First-principles data

1. Be₆S₅O (#157): r2SCAN calculated electronic band gap 3.87 eV
2. CdV₂Te₄ (#12): r2SCAN mean atomic volume 26.7 A^3/atom
3. Li₂HgGeTe₄ (#121): r2SCAN mean atomic volume 31.2 A^3/atom
4. SrCa₂Ga₄ (#71): HSEsol mean density of states in a window of roughly ±0.2 eV centred on E_F 0.425 states/eV per atom
5. Mg2Zn3HgO6 (C2): PBEsol (remark: doubtful: the cell and its end members may not have kept one structure) energy of mixing ΔE_mix (reference states: Mg₅HgO₆ and Zn₅HgO₆, both in space group C2/m) -4.325 meV/atom
6. CuBrCl (#11): HSE06+D3(BJ) (remark: doubtful) ΔE_f -0.65 eV per atom
7. cubic BaZrO₃: HSE12 highest Γ-point phonon frequency of the simulation cell 823.7 cm-1
8. Ni2Bi (Fd-3m): optB88-vdW mean density of states in a window of roughly ±0.2 eV centred on E_F 0.855 states/eV per atom, spin polarisation near the Fermi level -0.56 %, largest atomic spin magnetic moment 0.375 μ_B
9. NbFeP (F-43m): PBEsol (remark: doubtful) static relative permittivity 39.1
10. Ga₃PAs₂ (#36), constrained to the Al₃PAs₂ lattice: LDA calculated minimum direct band gap 0.631 eV
11. Zr5Si (R32): r2SCAN calculated electronic band gap 0.00 eV
12. Zn2Si2PAs3 (C2), +2% biaxial strain in the (001) plane: r2SCAN frequency of the lowest Γ-point optical mode (negative values denote imaginary frequencies) 88.49 cm-1, average ε_∞ 10.80, n_∞ (orientational average) 3.286
13. LaAu5 (F-43m): PET-MAD-S 1.6 (machine-learned potential) polycrystalline P-wave velocity 2.977 km/s, v_t (polycrystal) 1.063 km/s, Debye temperature from elastic constants 131.3 K
14. AuBiOTe (#67): MS2 mean density of states in a window of roughly ±0.2 eV centred on E_F 0.021 states/eV per atom
15. Pt₈Cu₂ZnHg (#139): PBEsol (remark: without LO-TO splitting) highest optical phonon frequency at Γ 235 cm-1
16. chalcopyrite CdGeP₂: r2SCAN B_0 74 GPa
17. Ti3Mo4 (R-3m): HSE06 calculated electronic band gap 0.00 eV
18. Ba3CaTe4 (Cmmm), +1% biaxial strain in the (001) plane: PET-MAD-S 1.6+D3(BJ) (machine-learned potential) mean atomic volume 40.6 A^3/atom
19. MgCl₂ (#122): PBEsol mean atomic volume 30.8 A^3/atom [experimental value: MgCl2 (P-3m1): volume = 22.68 Å³/atom (diffraction)]
20. Ba₂Cu₃Ag (#8): r2SCAN density 6.110 g/cm3, mean nearest-neighbour distance 2.796 Å, mean bond length at the Ag site for 3-fold coordination 2.671 Å, mean bond length at the Cu site for 3-fold coordination 2.553 Å
21. RhPdAg₄ (#47): N12 ΔE_f 0.09 eV per atom
22. Sn₃CdSSe₃ (#160): r2SCAN mean atomic volume 25.8 A^3/atom
23. RbLiI₂ (#63): r2SCAN+D3(BJ) mean atomic volume 38.8 A^3/atom
24. Sc₃MoRu₂ (#123): PET-OMAD-S (machine-learned potential) frequency of the lowest Γ-point optical mode (negative values denote imaginary frequencies) 89.82 cm-1
25. PbLa₂TiO₆ (#148): r2SCANh mean atomic volume 14.9 A^3/atom
26. Li2YO6I (R-3), at 16 GPa: WC calculated electronic band gap 3.37 eV
27. 3R-WS₂ (#160), applied [1-100]–[11-20] shear of +4.5%: PET-OMAD-S+D3(BJ) (machine-learned potential) E_strain 10.54 meV/atom, shear stress 4.617 GPa
28. Ra₄BiP₃H₄ (#160): HSE06 (remark: doubtful: it includes the strain energy of another functional's geometry) ΔE_f -0.65 eV per atom
29. CaRuCoSi2 (I-4m2): LAK mean atomic volume 16.2 A^3/atom
30. Zr₂CN (#141): HSE06 calculated electronic band gap 0.00 eV
31. PtTe₂ (#164), +1% uniaxial strain parallel to [11-20]: PBEsol frequency of the lowest Γ-point optical mode (negative values denote imaginary frequencies) 102.5 cm-1
32. InAl2NP2 (I-4m2), -3% uniaxial strain along [001]: MACE-MPA-0 (machine-learned potential) mean atomic volume 17.9 A^3/atom